DFT results

rocksalt TiO was studied in DFT-r2SCAN, where its volume equals 10 Å³/atom. In experiments on it, the volume is 9.11 Å³/atom (diffraction).

Within the study of adsorption in HSE06 (starting from r2SCAN's structures), a (31-1)-oriented Nb2Cr2C3 surface [C2/m] is found to have an adsorption energy of H by HSE06 of -0.96 eV, an adsorption energy of N by HSE06 of -1.07 eV and an adsorption energy of H less that of N by HSE06 of 0.115 eV.

a (01-11)-oriented Zr3Co surface [P-3m1] was studied in DFT-r2SCAN, where its surface energy equals 1.5 J/m2.

Within DFT-r2SCAN, a (10-11)-oriented ScAgIn surface [P-62m] is found to have a surface energy of 1.2 J/m2.

a (100)-oriented AlV3O9 surface [C2/c] was studied in the study of adsorption in HSE06+D4 (starting from r2SCAN's structures), where its adsorption energy of NH3 by HSE06+D4 equals -1.72 eV.

MgTi35 [P-6m2] was studied in DFT (LDA), where its volume equals 16 Å³/atom.

Within r2SCAN+U, MgCoAs2O7 [P21/c] is found to have a largest atomic moment of 2.57 μB, a magnetisation of 0.00 T and a lead of parallel spins over the best other order of -1 meV per magnetic atom.

Within DFT-r2SCAN, CsCl-type RhGa is found to have a formation energy of -0.7 eV/atom. As measured, RhGa (Pm-3m) has a formation enthalpy of -146 kJ/mol, or -0.759 eV per atom (give or take 0.024, by direct synthesis calorimetry).

Within r2SCAN+rVV10, a (010)-oriented CsYZnTe3 surface [Cmcm] is found to have a semilocal electron affinity of 1.08 eV and a semilocal ionisation energy of 2.69 eV.

Mg2Co3O8 [R-3m] was studied in DFT-r2SCAN (remark: the magnetic order is undecided), where its net magnetic moment equals 0.2 μB/atom.

Zr5AuSb3 [P63/mcm] was studied in DFT-r2SCAN, where its shear modulus equals 68 GPa and its Young's modulus equals 172 GPa.

Within r2SCAN, against HSE06's band edges, the S interstitial (S_i) in La3BiO6 [R-3] is found to have a defect's acceptor level, above the valence-band top of 1.57 eV and a defect's deepest level, from the nearer band edge of 1.57 eV.

Within RPBE, the (001) surface of Fe4Pd [Fmmm] is found to have an adsorption energy of O by RPBE of -0.73 eV, an adsorption energy of C by RPBE of 1.02 eV and an adsorption energy of C less that of O by RPBE of 1.745 eV.

Within DFT-r2SCAN, the neutral Al vacancy (VAl) in ScPtAl [Pnma] (Al-rich) is found to have a formation energy of 2.5 eV.

CaZrGe2O7 [C2] was studied in DFT-HSE06, where its volume equals 13 Å³/atom.

Within r2SCAN+rVV10, the (11-1) surface of Ca2AgSbO6 [P21/m] (remark: may be polar) is found to have a surface energy of 1.4 J/m2.